When the (100) face of Rb<sub>2</sub>PdAgF<sub>6</sub> in I4/mmm (9.2 Å film) is calculated with r2SCAN meta-GGA (remark: doubtful: it includes the strain energy of another functional's geometry), the E<sub>surf</sub> is 0.42 J/m2.
We ran DFT (PBE) on the (100) face of ordered GaP<sub>0.5</sub>As<sub>0.5</sub> in Pmn2<sub>1</sub> (5.9 Å film) and found that its calculated energy band gap is 0.99 eV. As measured, bulk GaP0.5As0.5 (alloy, F-43m) has a band gap of 2.0 eV (300 K).
When the (100) face of anatase-type stannic oxide in I4<sub>1</sub>/amd (8.0 Å film) is calculated with r2SCAN meta-GGA (remark: doubtful: it includes the strain energy of another functional's geometry), the E<sub>surf</sub> is 1.21 J/m2.
When rock-salt GaAs in Fm-3m is calculated with PET-MAD-S 1.6 (machine-learned potential), the cell volume per atom is 18.9 Å^3/atom. Measurements on GaAs (F-43m) find a volume of 22.59 Å³/atom (diffraction).
When ordered Mg<sub>0.5</sub>Zn<sub>0.5</sub>O in R3m is calculated with r2SCAN meta-GGA, the calculated energy band gap is 2.04 eV. Measurements on Mg0.5Zn0.5O (alloy) find a band gap of 4.5 eV (film).
When scheelite-type zirconium orthogermanate is calculated with MACE-MPA-0 (machine-learned potential), the cell volume per atom is 10.9 Å^3/atom. Experimentally, it has a volume of 10.41 Å³/atom (diffraction).
We ran PBE+D3(BJ) on WSSe in R3m and found that its cell volume per atom is 18.6 Å^3/atom.
We ran DFT (PBEsol) on the (0001) face of FeRu<sub>3</sub> in P6<sub>3</sub>/mmc (8.3 Å film) (remark: doubtful) and found that its E<sub>surf</sub> is 3.08 J/m2.
When the (100) face of hafnium dioxide (HfO<sub>2</sub>) in P4<sub>2</sub>/nmc (16.2 Å film) is calculated with PW91, the ionization potential (IP) is 5.84 eV.
We ran WC on the (110) face of zinc-blende indium(III) nitride (14.3 Å film) (remark: doubtful: it includes the strain energy of another functional's geometry) and found that its E<sub>surf</sub> is 1.40 J/m2.
When Ca<sub>2</sub>MgP<sub>2</sub>O<sub>8</sub> in R-3m is calculated with DFT (PBEsol), the bulk modulus B<sub>0</sub> is 121 GPa.
When the (110) surface of PbSn4SeTe4 in I4mm (12.8 Å film) is calculated with r2SCAN meta-GGA, the E<sub>vac</sub> − E<sub>CBM</sub> is 3.63 eV.